The point defect V_Hf⁰ (site 2 of 2) in Hf4ZnInN2 (space group No. 187) (32-atom cell) was studied in PBEsol, where its density of states N(E) averaged over approximately EF ± 0.4 eV equals 0.399 states/eV per atom.

Ba substituting for Sr in SrMg4Ge3 (space group P4/mmm) (1 in 4) was studied in SCAN+rVV10, where its density of states N(E) averaged over approximately EF ± 0.4 eV equals 0.146 states/eV per atom.

The point defect V_La⁰ in La2Zn5Al3 (space group No. 115) (40-atom cell) was studied in LDA, where its density of states N(E) averaged over approximately EF ± 0.4 eV equals 0.447 states/eV per atom.

Within optB88-vdW, Ti9FeAu17 (space group No. 107) is found to have a density of states N(E) averaged over approximately EF ± 0.4 eV of 0.615 states/eV per atom.

SrCaMg4Pt2 (space group Pm) was studied in r2SCAN+SOC, where its density of states N(E) averaged over approximately EF ± 0.4 eV equals 0.498 states/eV per atom.

Experiment gives Mn3Ge (P63/mmc) an ordered moment of 2.2 μB (hexagonal, breathing kagome, for Mn, 10 K, polarized neutron diffraction). hexagonal Mn3Ge was studied in r2SCAN, where its density of states N(E) averaged over approximately EF ± 0.4 eV equals 0.695 states/eV per atom, its spin polarization near the Fermi level equals -28.31 % and its maximum local spin moment equals 3.547 μ_B.

The point defect Cd_Ni (4-fold site) in CuCo3Ni2S8 (space group No. 160) (1 in 4) was studied in SG4, where its density of states N(E) averaged over approximately EF ± 0.4 eV equals 0.422 states/eV per atom.

Within LDA, Fe3Pt2Pd2Ni3 (space group P4mm) is found to have a density of states N(E) averaged over approximately EF ± 0.4 eV of 1.175 states/eV per atom, a spin polarization near the Fermi level of -37.83 % and a maximum local spin moment of 2.807 μ_B.

The point defect V_Pd⁰ (14-fold site) in La2Pd5Ge2 (space group No. 123) (36-atom cell) was studied in r2SCAN, where its density of states N(E) averaged over approximately EF ± 0.4 eV equals 0.482 states/eV per atom.

Within PBEsol, the point defect Mn_Sc in ScCu3Ga2 (space group No. 194) (1 in 6) is found to have a density of states N(E) averaged over approximately EF ± 0.4 eV of 0.396 states/eV per atom, a spin polarization near the Fermi level of -2.32 %, a total spin moment per cell of 3.546 μ_B and a maximum local spin moment of 3.613 μ_B.

LaRuPbSi (space group No. 11) was studied in HSEsol, where its density of states N(E) averaged over approximately EF ± 0.4 eV equals 0.295 states/eV per atom.

Within r2SCAN, a neutral Sr vacancy (12-fold site) in Sr2Pd5P2 (space group P4/mmm) (36-atom cell) is found to have a density of states N(E) averaged over approximately EF ± 0.4 eV of 0.434 states/eV per atom.

RhCo5Pt2 (space group I4/mmm) was studied in r2SCAN+rVV10, where its density of states N(E) averaged over approximately EF ± 0.4 eV equals 0.835 states/eV per atom, its spin polarization near the Fermi level equals -66.74 % and its maximum local spin moment equals 2.171 μ_B.

A neutral Co vacancy in Ru2CoPtAl4 (space group Cmmm) (32-atom cell) was studied in r2SCAN+rVV10, where its density of states N(E) averaged over approximately EF ± 0.4 eV equals 0.422 states/eV per atom, its spin polarization near the Fermi level equals 1.28 %, its total spin moment per cell equals 0.532 μ_B and its maximum local spin moment equals 0.827 μ_B.

The point defect V_Zn⁰ (12-fold site) in Mg2Ir3Zn3 (space group No. 38) (24-atom cell) was studied in HSE06, where its density of states N(E) averaged over approximately EF ± 0.4 eV equals 0.482 states/eV per atom.

The point defect Hf_Ag⁰ in HfRh2Ag (space group No. 123) (32-atom cell) was studied in LDA (remark: doubtful), where its density of states N(E) averaged over approximately EF ± 0.4 eV equals 0.474 states/eV per atom.

K3Sb2 (space group No. 15) was studied in r2SCAN, where its density of states N(E) averaged over approximately EF ± 0.4 eV equals 0.692 states/eV per atom.

Within HSE06, the point defect Cd_Mg (next to 1 Mg, 9 Ni, 3 Rh and 3 Y) in Mg3YRhNi7 (space group No. 8) (1 in 9) is found to have a density of states N(E) averaged over approximately EF ± 0.4 eV of 0.637 states/eV per atom.

Within PBEsol, ThMn12 (space group No. 139) is found to have a density of states N(E) averaged over approximately EF ± 0.4 eV of 1.422 states/eV per atom, a spin polarization near the Fermi level of -4.30 % and a maximum local spin moment of 1.066 μ_B.

The point defect Li_Co in γ′-TaCo3 (1 in 24) was studied in BLYP, where its density of states N(E) averaged over approximately EF ± 0.4 eV equals 1.034 states/eV per atom.

Within rVV10, the point defect Ag_Zr in ordered Zr0.5Ti0.5Te2 (space group No. 10) (1 in 4) is found to have a density of states N(E) averaged over approximately EF ± 0.4 eV of 0.504 states/eV per atom.

Within PBEsol, the point defect Mn_Nb (6-fold site) in Nb2V2C3 (space group No. 160) (1 in 8) is found to have a density of states N(E) averaged over approximately EF ± 0.4 eV of 0.563 states/eV per atom.

Within r2SCAN+SOC, the point defect V_Ta⁰ (site 1 of 3) in HfTa5C6 (space group No. 123) (48-atom cell) is found to have a density of states N(E) averaged over approximately EF ± 0.4 eV of 0.266 states/eV per atom.

Hf substituting for Zr (14-fold site) in Zr3AlN (space group Cmcm) (1 in 18) was studied in HSE06, where its density of states N(E) averaged over approximately EF ± 0.4 eV equals 0.418 states/eV per atom.